Calculated properties

When indium monotelluride in P-6m2 is calculated with optB88-vdW (remark: doubtful: the gap is so narrow that the bands may be crossed or inverted), the calculated smallest direct gap is 0.069 eV. In the lab, InTe (tetragonal TlSe-type, I4/mcm) shows a band gap of 0.4 eV (77 K, scanning tunnelling spectroscopy).
We ran PW91 on ordered Si0.5Ge0.5 in Pmma (+1.2% biaxial strain in the (100) plane) and found that its volume is 22.5 Å³ per atom.
When Fe5Pt3 in Im-3m (on the lattice of Fe5Co3) is calculated with revTPSS, the net moment is 1.89 μB per atom.
We ran PBEsol on rhombohedral barium titanate (+3% biaxial strain in the (0001) plane, other dimensions held) (remark: without LO-TO splitting) and found that its top optical phonon is 524 cm⁻¹. Experiment gives unstrained BaTiO3 (R3m) a highest zone-centre phonon of 522 cm⁻¹ (single crystal, Raman scattering).
We ran PBEsol on Pb4AlGa3Si4H4 in P3m1 (remark: without LO-TO splitting) and found that its top optical phonon is 1214 cm⁻¹.
We ran PBEsol on Sr2SnS4 in Ama2 (-2.4% biaxial strain in the (010) plane) and found that its volume is 25.5 Å³ per atom. In the lab, unstrained Sr2SnS4 (Ama2) shows a volume of 26.61 Å³/atom (diffraction).
We ran PBEsol on NaTl-type LiCd in Fd-3m and found that its volume is 18.1 Å³ per atom.
We ran PBEsol on nickel germanide in Pm-3m and found that its volume is 12.6 Å³ per atom. In the lab, NiGe (Pnma) shows a volume of 13.40 Å³/atom (diffraction).
We ran MACE-MPA-0 (machine-learned potential) on Sc5In2N7 in I4/mmm (+1% biaxial strain in the (110) plane) and found that its volume is 12.1 Å³ per atom.
We ran PBE on NbC in P-6m2 and found that its density is 7.495 g/cm³, its mean distance to the nearest neighbour is 2.276 Å, its lattice constant a is 3.055 Å, its lattice constant c is 2.876 Å and its mean distance from the C site to its 6 nearest neighbours is 2.276 Å. In the lab, NbC (Fm-3m) shows a density of 7.83 g/cm³.
We ran PBE+D3(BJ) on Cu2AsCl in P-6m2 (at 4 GPa) and found that its change in volume is -7.850 %.
We ran MS2 on In2PSb in Cm (-1.5% biaxial strain in the (001) plane) and found that its density of states within about 0.2 eV of the Fermi level is 0.398 states/eV per atom.
We ran PET-MAD-S 1.6+D3(BJ) (machine-learned potential) on LaTeCl in P63mc and found that its bulk modulus is 46 GPa.
When ordered Ga0.5Al0.5N in R3m (+6.75% shear strain between [11-20] and [1-100]) is calculated with PBEsol+D3(BJ), the lowest optical phonon at the zone centre (negative if imaginary) is 170.6 cm⁻¹.
When HfSnCl8 in P2 is calculated with PET-OMat-S+D3(BJ) (machine-learned potential) (remark: without LO-TO splitting), the top optical phonon is 378 cm⁻¹.
We ran PBEsol on ordered TiGa0.5Al0.5 in P4/mmm (+4.5% uniaxial strain along [110]) and found that its density of states within about 0.2 eV of the Fermi level is 0.864 states/eV per atom and its mean Fermi velocity is 3.385 10⁵ m/s.